DFT results

crystal & symmetry & case & experimental value & method & remark & result \\
\hline
HfZrSe₂Te₂ & P3m1 & Bi on the Te site (next to 3 Zr), doped with 25% bismuth & - & r2SCAN+D3(BJ)-ATM & - & density of electronic states g(E) within roughly 0.4 eV on either side of the Fermi level 0.230 states/eV per atom \\
PbGe3O8 & Immm & neutral Ge vacancy (site 1 of 2), 24-atom cell & - & PBEsol & doubtful: the moment doesn't fit the electron count, so bands are partly filled on this k-mesh & total spin moment ms of the cell 2.528 μB; highest spin moment of any atom 0.353 μB \\
CdI2-type magnesium iodide & - & two-dimensional (2D) nanosheet, 2-layer stack & - & HSE06@PBE & - & ionization energy 6.97 eV \\
(101) La₂BiO₂ surface & I4/mmm & 7.7 Å thick layer & - & PBE & - & workfunction 1.73 eV \\
(112̄0) ordered Rb₀.₅K₀.₅Cl surface & R3̄m & 4.5 Å thick layer & - & PBEsol & - & conduction band minimum below the vacuum level 1.35 eV \\
Bi₂VSbO₈ & P1̄ & - & - & r²SCAN & - & electron effective mass 0.56 m₀ \\
HfMoCN & P3m1 & neutral Hf vacancy, 36-atom cell, chemical potentials of the pure elements & - & LDA & - & E_f 3.34 eV \\
NbSiC2 & R3m & - & - & r²SCAN & - & lattice constant a 3.201 Å; cell length c 16.62 Å; crystallographic density Dx 4.897 g/cc; average nearest-neighbor distance ⟨dNN⟩ 1.960 Å; shortest nearest-neighbor distance 1.923 Å \\
pyrochlore-type lanthanum zirconate & - & - & formation enthalpy -4102 kJ/mol, or -3.865 eV/atom (powder, 298 K, high-temperature oxide melt drop solution calorimetry) & r2SCAN+rVV10 & - & E_f -3.86 eV per atom \\
Sn₂PtS₃Se₃ & Cm & - & - & LDA & - & hole eff. mass (directional harmonic avg.) 0.352 m₀ \\
(100) In₂GaP₃ surface & I4̄m2 & 6.1 Å thick layer & - & LDA & - & conduction band minimum below the vacuum level 5.03 eV \\
(001) MoFe₂B₄ surface & Immm & 18.8 Å thick layer & - & PBEsol & - & density of electronic states g(E) within roughly 0.2 eV on either side of the Fermi level 0.511 states/eV per atom; spin polarization near the Fermi level -54.31 %; highest spin moment of any atom 1.649 μB \\